Simulation summary

compound & space group & method & volume [Å³/atom] & experiment \\
\hline
Ba2Pt2ZnIn & P-4m2 & DFT (r2SCAN) & 26.6 & - \\
NaRuO3 & R-3, No. 148 & DFT (r2SCAN) & 12.3 & - \\
KNa2Cu3P2 & R-3m & DFT (r2SCAN) & 19.4 & - \\
BaMg2P2 & Pnma & hybrid DFT (HSE06) & 24.2 & - \\
NaBa7Bi3Te3 & R3, No. 146 & r2SCAN+rVV10 & 41.1 & - \\
SrCaY2Sc4Ga2Si2S4 & P21/m & DFT (r2SCAN) & 21.0 & - \\
Sr3IrO6 & R-3c, No. 167 & DFT (r2SCAN) & 15.3 & - \\
Co5Ni7 & Cmmm, No. 65 & DFT (r2SCAN) & 10.6 & - \\
Zr5W3Re4Si6 & Amm2 & DFT (r2SCAN) & 15.9 & - \\
Al3SbO7 & P-1, No. 2 & DFT (r2SCAN) & 9.6 & - \\
Cu4Mg8Al3GeSe16 & P-42m, No. 111 & r2SCANh & 24.1 & - \\
Tm2Re3Si4 & P2_1/c, No. 14 & DFT (r2SCAN) & 15.8 & - \\
Sr4InO5 & I4 & DFT (r2SCAN) & 16.8 & - \\
Ni5Pt4 & C2/m, No. 12 & DFT (r2SCAN) & 13.1 & - \\
NaBiSiO5 & P-1, No. 2 & DFT (r2SCAN) & 12.8 & - \\
RhGe (rhodium germanide) & Pm-3m, No. 221 & DFT (r2SCAN) & 14.2 & RhGe (Pnma): volume 15.01 Å³/atom (diffraction) \\
SrLaSbO & P4/nmm & r2SCAN+rVV10 & 26.4 & - \\
ScPd2Al & I4/mmm & DFT (r2SCAN) & 16.0 & - \\
Fe6CoPd & P4/mmm, No. 123 & DFT (r2SCAN) & 12.2 & - \\
NiZrTe & P-3m1, No. 164 & DFT (r2SCAN) & 23.5 & - \\
Ni8Zn3GeSi12 & P1, No. 1 & DFT (r2SCAN) & 13.2 & - \\
Mg6AsPN2 & R32, No. 155 & r2SCAN+rVV10 & 14.6 & - \\
YGa6Sb3Se6 & P6_3mc, No. 186 & r2SCAN+rVV10 & 28.0 & - \\
Pd3Sn2Ge & P2_1/c, No. 14 & DFT (r2SCAN) & 18.4 & - \\
AgTaF8 & Cmmm, No. 65 & r2SCAN+rVV10 & 13.0 & - \\
Ca2Nb2O7 & P21 & DFT (r2SCAN) & 12.7 & volume 12.75 Å³/atom (diffraction) \\
Sr9O6N2 & P-31m, No. 162 & hybrid DFT (HSE06) & 19.1 & - \\
Ba4Sn3O10 & C2/c, No. 15 & DFT (r2SCAN) & 18.9 & - \\
YCu3Al4O12 & Im-3, No. 204 & DFT (r2SCAN) & 9.0 & - \\
MoSn15Ge16Si31N & P1, No. 1 & DFT (r2SCAN) & 23.6 & - \\
Nd14O20Se & P-3, No. 147 & r2SCAN+U & 16.2 & - \\
AsTeS2 & P1 & r2SCAN+rVV10 & 29.1 & - \\